Ba2Ti6O13 (C2/m), (20-1) surface by r²SCAN => surface energy 0.9 J/m2
Y5Ge6 (No. 65), element: Y by r²SCAN, harmonic => lowest optical phonon at Γ (negative if imaginary) by r2SCAN 3 cm⁻¹, highest phonon at Γ without the LO shift by r2SCAN 256 cm⁻¹, lowest phonon among the waves that double the cell (negative if imaginary) by r2SCAN -28 cm⁻¹, most imaginary phonon (negative, or 0 if there is none) by r2SCAN -28 cm⁻¹, top of the phonon spectrum by r2SCAN 263 cm⁻¹
TiCrAs (No. 189), compare: mixture by RPBE => volume in RPBE 14.93 Å³ per atom, formation energy in RPBE -0.497 eV per atom, largest moment on an atom in RPBE 1.63 μB
chalcopyrite LiInTe2 (No. 122) by derived from DFT (r²SCAN) => band gap of the r2SCAN run from which G0W0 starts 1.94 eV
KInO2 (No. 166) by HSE => calculated band gap 3.7 eV
Rb2PtTe2 (No. 71) by r²SCAN+rVV10 => volume 34 Å³/atom
V3BO6 (No. 62) by r²SCAN+U+rVV10 => bulk modulus 204 GPa
CoAlF5 (Immm), (110) surface by r²SCAN => surface energy 0.6 J/m2
TmCoO3 (No. 62) by r²SCAN+U (remark: 4f levels left out) => calculated band gap 2.0 eV
Heusler Co2NbGa, double counting: fixed, kelvin: 600 by r²SCAN+DMFT at 600 K with a fixed double counting, paramagnetic => paramagnet's gap by DMFT 0.0 eV
Na2CdCl4 (Pbam) by r²SCAN+rVV10 => bulk modulus 31 GPa
Sr2Sn(OH)8 (No. 14) by r²SCAN+rVV10 => shear modulus 35 GPa, Young's modulus 88 GPa
L10 MnPd, (212)-oriented surface by r²SCAN => work function 4.2 eV
WC-type VN by r²SCAN => energy of formation -1.4 eV/atom; vs measured: VN (Fm-3m): formation enthalpy = -217.9 kJ/mol (298 K, Kubaschewski thermochemical tables)
Hf3C2Sb (No. 194) by r²SCAN => energy of formation -0.9 eV/atom
Ti3VO8 (No. 21) by G₀W₀@HSE06 => least direct gap within one spin by G0W0 from HSE06 2.94 eV, splitting of the conduction edge between the spins by G0W0 from HSE06 0.16 eV, band gap by G0W0 from HSE06 2.58 eV, splitting of the valence edge between the spins by G0W0 from HSE06 1.46 eV
Co3CdN (No. 221), (110)-oriented surface by r²SCAN => surface energy 1.7 J/m2
Zr2NiP (P21/m), (100) surface, no spin by r²SCAN => surface energy 2.0 J/m2
Ba4Ti3O10 (No. 139) by r²SCAN+rVV10 => net moment 0.0 μB/atom
YRhGa (No. 62) by GGA-PBEsol => energy of formation -0.9 eV/atom
NaMn3V4O12 (No. 204) by PBEsol+DMFT at 600 K, paramagnetic => instantaneous local moment by DMFT 4.038 μB, lasting local moment by DMFT 3.96 μB, paramagnet's gap by DMFT 0.0 eV
Al2SbP (No. 122) by the RPA on formation and cohesion (on r²SCAN's orbitals) => cohesive energy by the RPA 3.66 eV per atom, formation energy by the RPA -0.53 eV per atom
Ni7Al3 (No. 12) by r²SCAN => density 7.37 g/cm³, energy above competing phases 22 meV/atom, cohesive energy 4.78 eV/atom, states at Fermi level 0.66 per eV per atom
Li2SiSe3 (No. 36) by r²SCAN => bulk modulus 32 GPa